LAK gives Cd3 Ga1 (R-3m, no. 166) an electronic DOS in a window of about ±0.2 eV centered on the Fermi energy of 0.363 states/eV per atom and a mean magnitude of the group velocity on the Fermi surface of 9.090 10⁵ m/s. GGA-PBEsol gives CdMnSeTe (R3m) (spins alternating (0001) planes) a ρ_calc of 5.368 g/cc and a nearest-neighbor distance averaged over all atoms of 2.618 angstrom. MACE-MPA-0+D3(BJ) (machine-learned potential) predicts that tetragonal bismuth(III) oxybromide (P4/nmm, no. 129) (uniaxially strained by -0.75% along [100]) has an elastic strain energy of 0.323 meV atom⁻¹ and a uniaxial normal stress (compression negative) of -0.674 GPa. SevenNet-0 (machine-learned potential) predicts that Al2 Bi1 La1 O6 (P-3m1, no. 164) (remark: without LO-TO splitting) has a maximum zone-center phonon frequency (no LO-TO splitting) of 824 cm^-1. r2SCAN+rVV10 predicts that Pb2SnTiO6 (R3m) (remark: doubtful: it includes the strain energy of another functional's geometry) has a formation enthalpy of -2.20 eV per atom. PET-MAD-S 1.6 (machine-learned potential) predicts that ordered AlP0.8As0.2 (Imm2, no. 44) (uniaxially strained by -2% along [100]) has a volume per atom of 20.8 Å³/atom. Measurements on unstrained HgSe (F-43m) find a band gap of 0.0 eV (zero-gap material). GW (G0W0@PBE) predicts that cinnabar-type HgSe (P3221) (on the lattice of HgS) has a calculated Eg^dir of 1.061 eV. Measurements on ZrN (Fm-3m) find a shear modulus of 157 GPa (cubic rocksalt), a Young's modulus of 392 GPa (polycrystal, sound velocity), a C11 of 471 GPa (rock salt) and a C12 of 88 GPa (rock salt). GGA-PBE gives rock-salt zirconium(III) nitride (Fm-3m, no. 225) an electronic DOS in a window of about ±0.2 eV centered on the Fermi energy of 0.339 states/eV per atom, a mean magnitude of the group velocity on the Fermi surface of 10.04 10⁵ m/s, a Hill-averaged shear modulus GH of 152.1 GPa, a VRH-averaged elastic modulus E of 379.9 GPa, an elastic modulus C11 of 542.2 GPa and an elastic modulus C12 of 107.4 GPa. GGA-PBE gives In1 Li2 Lu1 (Fm-3m, no. 225) a lattice parameter along the a axis of 6.773 angstrom, a ρ_calc of 6.490 g/cc and a nearest-neighbor distance averaged over all atoms of 2.933 angstrom. GGA-PBEsol predicts that Ag7 Li1 (Fm-3m, no. 225) (shear strain of +3% between the [001] and [110] directions) (remark: doubtful: the k-mesh, or the interpolation on it, may be too coarse) has an electronic DOS in a window of about ±0.2 eV centered on the Fermi energy of 0.283 states/eV per atom. GGA-PBE predicts that Ag1 Cu2 Ga1 (F-43m, no. 216) has a formation enthalpy of 0.01 eV per atom. GGA-PBE predicts that lead(II) metasilicate (Pm-3m, no. 221) ((111) biaxial strain, ε = -1.6%) has a me* of 0.30 m_0. rev-vdW-DF2 predicts that ordered AlP0.5Sb0.5 (P-4m2, no. 115) has a lowest zone-center optical phonon frequency (negative if imaginary) of 97.17 cm^-1. LDA gives In2PSb (Cm) a formation enthalpy of 0.03 eV per atom. GGA-PBE gives ordered Zr0.5Ti0.5N (R-3m, no. 166) (at a pressure of 20 GPa) an electronic DOS in a window of about ±0.2 eV centered on the Fermi energy of 0.370 states/eV per atom. When In0.5Al0.5N (alloy, wurtzite, P63mc) is measured, the optical gap is 2.56 eV (film, sputtered on sapphire, degenerate n-type 10^20-10^21 cm-3, Burstein-Moss shifted). PBE0@PBE predicts that ordered In0.5Al0.5N (R3m, no. 160) has a calculated band gap of 2.63 eV. optB88-vdW gives Al1 Co2 Cu2 (Imm2, no. 44) (uniaxially strained by -0.5% along [100]) a calculated band gap of 0.00 eV. Experiment gives BN (P63/mmc) a volume of 9.04 Å³/atom (diffraction). rev-vdW-DF2 predicts that hexagonal boron nitride has a volume per atom of 9.0 Å³/atom. GGA-PBEsol gives Ge4ScBi3Te10 (Pm) (-0.75% biaxial strain in the (001) plane) a calculated Eg^dir of 0.442 eV. When In (I4/mmm) is measured, the bulk modulus is 41 GPa (298 K). GGA-PBE gives indium metal (Im-3m, no. 229) a bulk modulus of 31 GPa. LDA gives a 2D sheet of Bi2 Se1 Te2 a lowest zone-center optical phonon frequency (negative if imaginary) of 42.31 cm^-1. PBE+D3(BJ)+SOC predicts that a sheet of LiAlCl4 (remark: doubtful: it includes the strain energy of another functional's geometry) has a formation enthalpy of -1.69 eV per atom. rev-vdW-DF2 predicts that aluminium nitride ((0001) biaxial strain, ε = +3.6%) has an elastic strain energy of 35.11 meV atom⁻¹ and a mean in-plane stress σ∥ (positive = tensile) of 13.86 GPa. r²SCAN gives zinc telluride (P6422, no. 181) a relative energy vs. the sphalerite-type polymorph of 164.6 meV atom⁻¹.